Simulation summary

TiTaCr₄ (F4̄3m), (110) in-plane biaxial strain of +1% by PBEsol -> cell volume per atom 13 A^3/atom
Al₃PAs₂ (P3m1), uniaxially strained by +2% along [11̄00] by r²SCAN-L -> strain energy Es 3.020 meV per atom, σ (uniaxial, tension positive) 2.331 GPa
Hg7S2Se2Te3 (C2/m) by r2SCAN -> cell volume per atom 25 A^3/atom
Ge₅S₄Te (C2/m) by PBEsol -> cell volume per atom 20 A^3/atom
MoTa₂W₃ (Cmm2) by r2SCAN -> electrical resistivity at 300 K 8 μΩ cm
vanadium(II) chloride (VCl₂) (C2/m), shear strain of +1.5% between the [010] and [001] directions by rVV10 -> maximum zone-centre vibrational frequency of the computational cell 303.5 cm⁻¹, largest on-site spin moment 2.464 Bohr magnetons, strain energy Es 0.133 meV per atom, stress in shear 0.135 GPa
TaCu₂Al (P4/mmm), fixed TaCo₂Al cell by PBEsol -> computed Eg 0.0 eV
high-temperature tetragonal niobium oxyphosphate, (100) in-plane biaxial strain of +1.6% by r2SCAN -> computed minimum vertical band gap 3.939 eV
Ga₃AlN₃As (P3m1) by optB86b-vdW -> density of electronic states g(E) within roughly 0.2 eV on either side of the Fermi level 0.129 states/eV per atom
AlBAs₂ (P4̄m2) by HSE06 -> lowest zone-centre optic mode frequency (negative when imaginary) 81.99 cm⁻¹
FeGa (Pm-3m) by r2SCAN -> cell volume per atom 13 A^3/atom; vs lab value: FeGa (R-3m): volume = 13.33 Å³/atom (diffraction)
Ta₂Zr₂GeSi (P4mm), fixed Ta₂V₂GeSi cell by r2SCAN -> lowest zone-centre optic mode frequency (negative when imaginary) 91.52 cm⁻¹